Task: estimate the DFT-LDA result for SnGe5N8 (R-3m).
Answer: volume 10.3 Å3/atom

Task: estimate the DFT (PBEsol) result for Al6Sb5As (Pm).
Answer: volume 28.2 Å3/atom

Task: estimate the DFT (PBEsol) result for CaPbNb2O6 (Amm2) (uniaxial [100] strain of -3%).
Answer: volume 12.6 Å3/atom

Task: estimate the r2SCAN meta-GGA result for WMoS6 (P4/mmm).
Answer: volume 25.3 Å3/atom

Q: What does PET-OMAD-S+D3(BJ) (machine-learned potential) give for WMoS4 (Pm) (-1% biaxial strain parallel to (001))?
A: The volume is 16.1 Å3/atom.

Task: estimate the DFT (PBEsol) result for HfV3O8 (Pm).
Answer: volume 16.4 Å3/atom

Q: What does r2SCAN meta-GGA give for Si3C2Ge (Imm2)?
A: The volume is 13.1 Å3/atom.

In the lab, unstrained YbAu2In (Fm-3m) shows a volume of 20.18 Å³/atom (diffraction).
Task: estimate the CHGNet 0.3.0 (machine-learned potential) result for L21 YbAu2In (+1.5% biaxial strain parallel to (111)).
Answer: volume 21.6 Å3/atom

Task: estimate the DFT (PBEsol) result for MgHfO3 (magnesium hafnate) (I4/mcm).
Answer: volume 12.2 Å3/atom

When unstrained VNi2 (Immm) is measured, the volume is 11.57 Å³/atom (diffraction).
Task: estimate the MEAM (force field) result for MoPt2-type VNi2 (uniaxial [010] strain of -3%) (remark: doubtful: it relaxed to a cell whose proportions differ from the given one's by over 8%).
Answer: volume 12.0 Å3/atom

Q: What does LAK give for Ga4PAs3 (Cm)?
A: The volume is 23.2 Å3/atom.

In experiments on Ba2YNbO6 (Fm-3m), the volume is 14.99 Å³/atom (diffraction).
Task: estimate the RPBE result for Ba2YNbO6 (Fm-3m).
Answer: volume 15.9 Å3/atom